Computed values

OsTb6I10 [No. 2]
functional: r2SCAN+rVV10
V/N: 36.8 Å^3/atom

Pt5PdSb2 [No. 55]
functional: r²SCAN
V/N: 17.1 Å^3/atom

K3CdPu2O9 [Cm]
functional: r2SCAN+U
V/N: 15.1 Å^3/atom

BiZn4Ag8 [No. 139]
functional: r²SCAN
V/N: 17.5 Å^3/atom

CrCsP2Se5S2 [No. 5]
functional: r2SCAN+rVV10
V/N: 27.4 Å^3/atom

BaSc2Pd9 [R-3m]
functional: r²SCAN
V/N: 18.1 Å^3/atom

Ce2H2IBr3 [No. 156]
functional: r2SCAN+rVV10
V/N: 25.7 Å^3/atom

Ni12Y2As7 [No. 174]
functional: r²SCAN
V/N: 13.6 Å^3/atom

TaHfSi [No. 139]
functional: r²SCAN
V/N: 17.7 Å^3/atom

Cu4Se3 [No. 227]
functional: r²SCAN
V/N: 18.8 Å^3/atom

Cu4Pt5W [No. 123]
functional: r²SCAN
V/N: 13.8 Å^3/atom

VPa3Ba4O12 [No. 229]
functional: r²SCAN
V/N: 16.7 Å^3/atom

PdAu2Al2 [Cmc21]
functional: r²SCAN
V/N: 16.0 Å^3/atom

Pb2Nb2O3(SeO3)4 [C2/c]
functional: r²SCAN
V/N: 15.7 Å^3/atom
observed: volume 15.45 Å³/atom (293 K, diffraction)

PtO2 (platinum(IV) oxide) [No. 166]
functional: r2SCAN+rVV10
V/N: 13.5 Å^3/atom

C12H11Fe2NO8S2 [No. 2]
functional: r2SCAN+rVV10
V/N: 11.6 Å^3/atom